O4Zn2Zr (No. 74) by HSE12s+SOC => calculated energy band gap 4.30 eV
Ag2GeHgSSe2Te (No. 1) by PBEsol (remark: doubtful: the gap is so narrow that the bands may be crossed or inverted) => calculated energy band gap 0.04 eV
BaAs2InS4 (I222) by PBEsol => calculated energy band gap 0.00 eV
BeS2Zn (No. 160), biaxially strained by -0.8% in the (0001) plane by MS2 => calculated energy band gap 3.09 eV
BaSSe2 (No. 113), -3% strain along the [100] axis, no transverse cell relaxation by HSE06 => calculated energy band gap 1.84 eV
Mo4Ti (No. 166), fixed CrMo4 cell by HSE06 => calculated energy band gap 0.00 eV
BaPtSn3 (No. 107) by HISS+SOC => calculated energy band gap 0.00 eV
Al2CaO6Ti (No. 146) by evGW@r²SCAN => calculated energy band gap 6.89 eV
Na2S4SnZr (No. 10) by r²SCAN0 => calculated energy band gap 0.96 eV
CdB2O4 (Cccm), +1.6% uniaxial strain along [100], other dimensions held by HSE06 => calculated energy band gap 4.89 eV
MgScSi2 (P4/mmm), on the lattice of MgScGe2 by HSE06 => calculated energy band gap 0.00 eV
Sc4SnTe7 (No. 164) by HISS => calculated energy band gap 0.85 eV
Ca4PBiCl2 (P2/m) by HSE06 => calculated energy band gap 1.15 eV
ordered In0.2Ga0.8P0.4As0.6 (No. 160), biaxially strained by -2.4% in the (0001) plane by HSE06 => calculated energy band gap 1.54 eV
Fe6Pb5Sn (No. 44) by r2SCAN => calculated energy band gap 0.00 eV
Al4CaNi2Sc (No. 38) by HSE06 => calculated energy band gap 0.00 eV
cassiterite (tin dioxide), ε_[100] = +1.2%, uniaxial by DSH => calculated energy band gap 4.07 eV; vs observed: unstrained SnO2 (P42/mnm): band gap 3.5 eV (approximate)
BaSi3Zn (No. 107), fixed BaZnAl3 cell by LDA => calculated energy band gap 0.00 eV
GaOZr2 (No. 8) by HSE06 => calculated energy band gap 0.00 eV
ordered Mg0.25Cd0.75S0.25Se0.75 (No. 160) by HSE06 => calculated energy band gap 1.84 eV
MgCuGaSe3 (Cm) by GW (G0W0 from HSE06) => calculated energy band gap 1.49 eV
TiNbNi (Fmmm) by HSE12+SOC => calculated energy band gap 0.00 eV
BBe2F2KO3 (No. 155), biaxially strained by -2.25% in the (10-10) plane by HSE06 => calculated energy band gap 8.27 eV; vs observed: unstrained BBe2F2KO3 (R32): optical gap 8.45 eV (UV absorption edge)
CsRb5OTe2 (Cm) by r²SCAN+D3(BJ)-ATM => calculated energy band gap 1.93 eV